Calculated properties

r²SCAN+D4 run on full-Heusler Ru2VSi finished: calculated band gap = 0.00 eV
HSEsol run on C15 ScNi2 finished: E_form = -0.46 eV atom⁻¹ [experimental value: formation enthalpy -129 kJ/mol (give or take 0.024, by direct synthesis calorimetry)]
PBE0 run on cadmium thiogallate (CdGa2S4), on the r2SCAN structure finished: calculated band gap = 3.97 eV [experimental value: band gap 3.58 eV (300 K)]
vdW-DF3-opt2 run on half-Heusler ZrCoSb finished: compressional wave velocity vp = 5.54 km s⁻¹, transverse acoustic velocity = 3.14 km s⁻¹, ΘD = 392 K [experimental value: longitudinal speed of sound 5.545 km/s (polycrystal, 96% dense, ultrasonic pulse-echo), transverse speed of sound 3.144 km/s (half-Heusler, ceramic), Debye temperature 376 K (polycrystal, 96% dense, from elastic constants, from pulse-echo sound velocities)]
r²SCAN0 run on MnGeP2 (space group I-42d), on the r2SCAN structure finished: calculated smallest direct gap = 3.24 eV
HSE06 hybrid DFT run on KAg2SbS3 (space group P-1) finished: E_form = -0.52 eV atom⁻¹
optB88-vdW run on TbB4 (space group P4/mbm) finished: E_form = -0.63 eV atom⁻¹
vdW-DF3-opt2 run on Rb2Zn3(SeO3)4 (space group P21/c) finished: a-axis length = 14.279 Å, lattice parameter b = 6.905 Å, c-axis length = 14.658 Å, lattice angle β = 93.69 degrees